Computed values

- AlB₄N₅ in R3m, +1% equibiaxial strain in (0001): GFN1-xTB (tight binding) ΔE vs. the undeformed cell 2.962 meV per atom, average in-plane normal stress (+ tensile, − compressive) 6.712 GPa
- CaLa₂SnO₆ in R3: DFT (r2SCAN) direction-averaged hole mass m_h (harmonic mean) 1.433 m0
- In₂AuAg in Fm-3m, keeping the Mg₂AuAg lattice: r2SCAN+SOC (remark: doubtful) average band velocity magnitude at E_F 10.06 10⁵ m/s
- VNi₂Ga in P4/mmm: hybrid DFT (HSE06) density of electronic states g(E) within roughly 0.2 eV on either side of the Fermi level 0.675 states/eV per atom, average band velocity magnitude at E_F 4.015 10⁵ m/s
- Y₂Sc₂Se₃S in Pm: MACE-MPA-0 (machine-learned potential) G_Hill 49.35 GPa, isotropic Young's modulus in the Voigt–Reuss–Hill (VRH) scheme 123.2 GPa, highest Γ-point phonon frequency of the simulation cell 291.6 cm⁻¹, YScSe₂–YScS₂ mixing energy (R3m endmembers as reference) -16.59 meV per atom, ν (Hill average) 0.248, aggregate compressional wave velocity V_P 5.379 km/s
- magnesium telluride in R3m: PET-OMat-S (machine-learned potential) isotropic average of the lattice thermal conductivity tensor at room temperature 10.33 W/(m K), phonon thermal conductivity perpendicular to the c-axis at room temperature 10.35 W/(m K), lattice thermal conductivity in the c direction at room temperature 10.28 W/(m K), lattice thermal conductivity (κ_xx + κ_yy + κ_zz)/3 at room temperature with one isotope per element 10.68 W/(m K)
- Cd₅S₃Se₂ in I-4m2, [001] axis strained uniaxially by -2%: hybrid DFT (HSE06) a 4.271 Å, length of lattice vector c 29.32 Å, calculated density 5.068 g/cm³, average nearest-neighbor distance ⟨d_NN⟩ 2.582 Å, minimum distance from Cd to its nearest neighbors 2.555 Å, longest Cd bond length in the first coordination shell 2.643 Å
- Mo₃N in R-3c: DFT-PBEsol phonon contribution to the basal-plane electrical resistivity at room temperature 41.70 μΩ-cm, e-ph resistivity at room temperature (I ∥ c) 28.48 μΩ-cm, dimensionless electron–phonon coupling λ_el-ph 0.786, electron mean free path at room temperature 2.576 nm
- Ni2AuGa in P4/mmm: DFT-PBEsol bulk modulus K 191 GPa
- Ga₂AlP₃ in I-4m2: DD-r2SCANH computed bandgap energy 2.37 eV
- Sc₂GaP in Cmcm, -1% equibiaxial strain in (001): DFT-PBEsol density of electronic states g(E) within roughly 0.2 eV on either side of the Fermi level 0.442 states/eV per atom, ΔE vs. the undeformed cell 1.926 meV per atom, average in-plane normal stress (+ tensile, − compressive) -1.732 GPa
- NaSr₂LaS₄ in P2/m: DFT-PBEsol S-wave velocity of the polycrystalline material 2.880 km/s, elastic-constant Debye temperature T_D 323.1 K
- CdB2O4 in Cccm, +1.6% uniaxial strain along [100], other dimensions held: hybrid DFT (HSE06) computed minimum direct energy gap 4.896 eV
- Y₃Au₂Zn in P4/mmm: PET-MAD-S 1.6 (machine-learned potential) lowest optical-branch frequency at the BZ center (negative for an imaginary mode) 47.91 cm⁻¹
- In₄Al₂P₃Sb₃ in P3m1, uniaxial [11-20] strain of +1.6%, laterally clamped: DFT-PBEsol lowest optical-branch frequency at the BZ center (negative for an imaginary mode) 26.60 cm⁻¹
- BaNbP₂O₈ in C2/m: WC (remark: doubtful: a missing or small moment may come from starting with too little spin, or none) density of electronic states g(E) within roughly 0.4 eV on either side of the Fermi level 0.485 states/eV per atom
- K2NaCaF6 in Fm-3m, at 6 GPa: DFT-PBEsol lowest optical-branch frequency at the BZ center (negative for an imaginary mode) -108.7 cm⁻¹
- SnSi₃CGe₃ in R3m: r2SCAN-L (remark: doubtful: it includes the strain energy of another functional's geometry) enthalpy of formation 0.19 eV/atom
- PtNi2Al3 in P4/mmm: DFT (r2SCAN) room-temperature resistivity 10.6 μΩ-cm
- AgNi4Sn in F-43m: DFT (r2SCAN) mean atomic volume 13.1 Å3/atom
- La₂YScO₆ in P1: DFT-PBEsol mean atomic volume 15.4 Å3/atom
- HgTl₂PbCl₄ in C2/m, -3% equibiaxial strain in (100): DFT (LDA) computed bandgap energy 1.68 eV
- Ga₂AlN₃ in P3m1, under an applied pressure of 10 GPa: QSGW computed minimum direct energy gap 4.912 eV; vs measured: Ga2AlN3 (alloy, P63mc): band gap = 4.09 eV (film, photoluminescence peak)
- SrCuGe3 in I4mm: DFT-PBEsol (remark: without LO-TO splitting) highest optical phonon frequency at Γ 223 cm⁻¹
- Cs2TiTeO6 in Fm-3m: DFT-PBEsol (remark: doubtful) direction-averaged optical dielectric constant 7.071, direction-averaged n(0) 2.659
- zinc-blende manganese telluride: DFT (r2SCAN) net magnetic moment μ 2.50 μ_B/atom
- 1T-TaS2 in P-3m1, +1.2% uniaxial strain along [11-20]: optB88-vdW lowest optical-branch frequency at the BZ center (negative for an imaginary mode) 206.2 cm⁻¹
- Ga3Al3TeSe2S3 in P31m, -2% biaxial strain in the (0001) plane: rVV10 (remark: without LO-TO splitting) highest optical phonon frequency at Γ 413 cm⁻¹
- B₂NP in P3m1, +1.5% equibiaxial strain in (11-20): DFT (r2SCAN) ε_zz (z normal to the (11-20) plane) -0.507 %
- TiPt2In in Fm-3m, on the lattice of TiNi2In: DFT (LDA) computed bandgap energy 0.00 eV
- Rb₂PdF₃Br in Amm2: GW (G₀W₀@r2SCAN) computed bandgap energy 4.77 eV
- V₂Ag₃ in I4/mmm: DFT (r2SCAN) (remark: without LO-TO splitting) highest optical phonon frequency at Γ 231 cm⁻¹